At the LDA level, InGaSb2 [P3m1] (remark: doubtful) shows a DOS within ~0.2 eV of EF of 0.026 states/eV per atom.
At the LDA level, a sheet of SbNbC2 shows a theoretical energy gap of 0.8 eV.
At the LDA level, Pb4Sn3Se7 [R-3m] (+2% biaxial strain in the (0001) plane) shows a mean atomic volume of 27 Å^3/atom.
According to GGA-PBE, Ag3In3SnSb [Pm] (under biaxial strain of +1.2% in the (010) plane) has a theoretical energy gap of 0.0 eV.
According to BLYP, FeCoNi [Imm2] has a net magnetization of 1.6 μ_B/atom. When Fe0.3333Co0.3333Ni0.3333 (alloy, Fm-3m) is measured, the saturation moment per atom is 1.7 μB (5 K, SQUID magnetometry).
According to rev-vdW-DF2, In2TeSe [P-6m2] has a mean atomic volume of 33 Å^3/atom.
At the GFN1-xTB (tight binding) level, Sn2PbSi5 [Cmm2] (under biaxial strain of +2% in the (001) plane, other dimensions fixed) shows a strain energy of 10.05 meV per atom and a mean in-plane normal stress in the tension-positive convention of 2.987 GPa.
According to PET-OMAD-S+D3(BJ) (machine-learned potential), ordered Mg0.5Cd0.5SnO3 [R3] has a mean atomic volume of 12 Å^3/atom.
According to MACE-MPA-0 (machine-learned potential), ordered Ba0.5Sr0.5TaO3 [P4/mmm] has a lowest zone-center optical phonon frequency (negative if imaginary) of 60.58 cm^-1.
At the AM05 level, ordered Sc0.5Al0.5N [Pmn2_1] (Pm atomic arrangement with 50% mixed pairs) (remark: doubtful: it includes the strain energy of another functional's geometry) shows a ΔE relative to the P3m1 configuration of -49.77 meV per atom.
According to PBE+D3, CuZnCl4 [P-4m2] (remark: doubtful: it includes the strain energy of another functional's geometry) has a formation enthalpy of -0.9 eV/atom.
At the GGA-PBE level, Li2GeS3 [Cc] ([001], [010] shear strain component = +3.38%) shows an average nearest-neighbor distance of 2.281 Å, a min. S–1NN distance of 2.184 Å and a maximum first-shell bond length around sulfur of 2.630 Å.
At the LDA level, Ti2AgIn [P4mm] (uniaxially strained by +2% along [100], zero transverse strain) (remark: doubtful) shows a maximum first-shell bond length around titanium of 3.349 Å.
At the rev-vdW-DF2 level, ScInH2F2 [R3m] shows a formation enthalpy of -1.6 eV/atom.
At the GGA-PBE level, ordered Na0.5Li0.5NbO3 [R3] shows an electron band mass of 1.34 m₀.
At the HSE06@PBE level, BaZrSn2O7 [Imma] (with the lattice vectors of BaZrGe2O7) shows a theoretical energy gap of 4.8 eV.
At the non-SCC DFTB+LJ (tight binding) level, C5Si [P3m1] (under biaxial strain of +1.5% in the (0001) plane) shows an electron band mass of 0.57 m₀.
At the SCAN level, TiWRu2 [P4/mmm] shows a DOS within ~0.2 eV of EF of 0.622 states/eV per atom and a Fermi-surface average of vF of 4.954 10⁵ m/s.
At the optB88-vdW level, RbBiS2 [R-3m] shows a theoretical energy gap of 1.3 eV. Measurements on it find a band gap of 1.36 eV (300 K, thermal gap).
At the GGA-PBE level, NaCl-type LaS (P = 4.5 GPa) shows a DOS within ~0.2 eV of EF of 0.450 states/eV per atom and a Fermi-surface average of vF of 8.789 10⁵ m/s.
At the MACE-MPA-0 (machine-learned potential) level, zinc-blende HgSe [F-43m] shows a compression modulus of 40 GPa. Experimentally, it has a bulk modulus of 50 GPa (zincblende).
According to GGA-PBEsol, GeBiInSe4 [I-4m2] has a formation enthalpy of -0.3 eV/atom.
According to GGA-PBEsol, AgCu2Sn [R-3m] (P = 1.5 GPa) has a DOS within ~0.2 eV of EF of 0.225 states/eV per atom.
At the optB88-vdW level, ordered PbS0.5Se0.25Te0.25 [Pm] shows a compression modulus of 32 GPa.
According to GGA-PBEsol, TiRuIrAl [P4mm] (P = 3 GPa) has a lattice parameter along the a axis of 3.027 Å, a length of lattice vector c of 5.964 Å, a calculated density of 11.19 g/cm³, an average nearest-neighbor distance of 2.591 Å, a min. Ir–1NN distance of 2.615 Å and a maximum first-shell bond length around iridium of 3.027 Å.
According to HSEsol, AgCrS2 [P-3m1] has a maximum local spin moment of 3.083 μ_B. Measurements on AgCrS2 (R3m) find an ordered moment of 2.66 μB (for Cr, at 1.5 K, by neutron diffraction, on a powder).
At the WC level, CdNi2O4 [Fd-3m] (spins ferromagnetic) shows a theoretical energy gap of 0.0 eV.
At the LDA level, ordered Cs0.2K0.8 [C2/m] (with the lattice vectors of CsRb4) shows a theoretical energy gap of 0.0 eV.
At the r²SCAN level, GeZrO4 [Cmmm] shows a mean atomic volume of 11 Å^3/atom. In experiments on GeZrO4 (I41/a), the volume is 10.41 Å³/atom (diffraction).
According to MACE-MPA-0 (machine-learned potential), MoPb2 [P6422] (-1.5% uniaxial strain along [1-100]) has a mean atomic volume of 22 Å^3/atom.
At the GGA-PBEsol level, GaAlO3 [Cm] (at 3 GPa) (remark: doubtful) shows a hole effective mass (harmonic mean over directions) of 3.342 m₀.
According to LAK, NaLi6Sc [R-3m] (remark: doubtful: it includes the strain energy of another functional's geometry) has a formation enthalpy of 0.1 eV/atom.